| Compound | Space group | Case | observed | Method | Result |
|---|---|---|---|---|---|
| tetragonal RuNiAl₂ | P4/mmm, #123 | (110)-plane biaxial strain: +1% | - | DFT-PBEsol | lattice constant a 2.977 Å; lattice constant c 5.733 Å; density 6.985 g/cm³; mean distance to the nearest neighbour 2.532 Å; shortest distance from Ni to its first shell of neighbours 2.531 Å; longest distance from Ni to its first shell of neighbours 2.977 Å |
| tetragonal InBi | P4/nmm, #129 | - | a = 5.01 Å (tetragonal P4/nmm, powder XRD refinement) | DFT-PBEsol | lattice constant a 4.884 Å; lattice constant c 4.910 Å; density 9.179 g/cm³; mean distance to the nearest neighbour 3.113 Å |
| trigonal ZrWMo₂N₄ | P3̄m1, #164 | (0001)-plane biaxial strain: -1.2% | - | DFT-PBE | lattice constant a 2.871 Å; lattice constant c 11.68 Å; density 10.42 g/cm³; mean distance to the nearest neighbour 2.176 Å; shortest distance from Mo to its first shell of neighbours 2.147 Å; longest distance from Mo to its first shell of neighbours 2.216 Å |
| monoclinic ordered PdSi₀.₂₅Ge₀.₇₅ | P2₁/m, #11 | - | - | DFT-r2SCAN | lattice constant a 5.738 Å; lattice constant b 3.520 Å; lattice constant c 12.52 Å; density 8.824 g/cm³; mean distance to the nearest neighbour 2.480 Å; β of the conventional cell 90.11 ° |
| monoclinic Fe₅SbO₈ | C2, #5 | - | - | PBE+U | lattice constant a 10.61 Å; lattice constant b 6.151 Å; lattice constant c 6.230 Å; β of the conventional cell 123.9 ° |
| orthorhombic Si₂C₃ | Imma, #74 | at a pressure of 9 GPa | - | DFT-PBEsol | lattice constant a 2.549 Å; lattice constant b 2.881 Å; lattice constant c 24.27 Å; density 3.435 g/cm³; mean distance to the nearest neighbour 1.668 Å; shortest distance from C to its first shell of neighbours 1.511 Å |
| orthorhombic MnFeCo₂Ni₄ | Pmm2, #25 | - | - | DFT-PBEsol | lattice constant a 3.494 Å; lattice constant b 3.502 Å; lattice constant c 6.980 Å; density 9.011 g/cm³; mean distance to the nearest neighbour 2.452 Å; shortest distance from Mn to its first shell of neighbours 2.473 Å |
| monoclinic ordered Sn₀.₂₅Si₀.₇₅O₂ | C2, #5 | - | - | DFT-PBEsol | lattice constant a 7.219 Å; lattice constant c 7.238 Å; density 2.929 g/cm³; mean distance to the nearest neighbour 1.651 Å; β of the conventional cell 90.40 ° |
| Bi₃SbTe₆ | - | free-standing 2D crystal | - | DFT-PBE | lattice constant a 4.397 Å; lattice constant b 7.629 Å; mean distance to the nearest neighbour 3.083 Å; height between the outermost atoms 7.555 Å |
| monoclinic ordered In₀.₂₅Ga₀.₃₇₅Al₀.₃₇₅N | Pm, #6 | - | - | DFT-r2SCAN | lattice constant a 5.605 Å; lattice constant b 3.238 Å; lattice constant c 10.61 Å; density 5.451 g/cm³; mean distance to the nearest neighbour 1.931 Å; β of the conventional cell 90.02 ° |
| TiO2 | P6222 | -1.5% biaxial strain in the (11-20) plane | unstrained TiO2 (tetragonal): density = 4.25 g/cm³ (theoretical (fully dense)) | DFT-PBEsol | lattice constant a 5.677 Å; lattice constant c 6.181 Å; density 2.268 g/cm³; mean distance to the nearest neighbour 1.803 Å; shortest distance from O to its first shell of neighbours 1.801 Å; longest distance from O to its first shell of neighbours 1.809 Å |
| monoclinic Ru₂PtNiGe₄ | Pm, #6 | (001)-plane biaxial strain: +0.8% | - | DFT-PBE | lattice constant a 5.748 Å; lattice constant b 3.285 Å; lattice constant c 6.462 Å; density 10.16 g/cm³; mean distance to the nearest neighbour 2.456 Å; shortest distance from Ge to its first shell of neighbours 2.413 Å |